Simulation summary

Calculations on TlCr<sub>5</sub>Se<sub>8</sub> (space group C2/m, monoclinic) with HSE06+D3 (remark: D3 may have made this false) yield a lattice parameter a of 18.563 angstrom, a cell length b of 3.638 angstrom, a c of 8.980 angstrom and an angle between the a and c axes of 104.48 degrees. Measurements on it find a = 18.699, b = 3.594, c = 8.942 Å (diffraction, on the paper's own axes).

With AM05, we obtain for KEuGeS4 (space group P21) (remark: without LO-TO splitting) a highest Γ-point phonon frequency of 399 1/cm.

Calculations on Cu<sub>2</sub>CdSiS<sub>4</sub> (space group Pmn2<sub>1</sub>, orthorhombic) with HSE06+D3 yield a calculated energy band gap of 2.49 eV. When Cu2CdSiS4 (Pmn21) is measured, the band gap is 2.45 eV (wurtz-stannite, 300 K, indirect).

With PBE+D3, we obtain for zinc-blende ZnS a bulk modulus K of 76 GPa. As measured, it has a bulk modulus of 77.6 GPa (zincblende).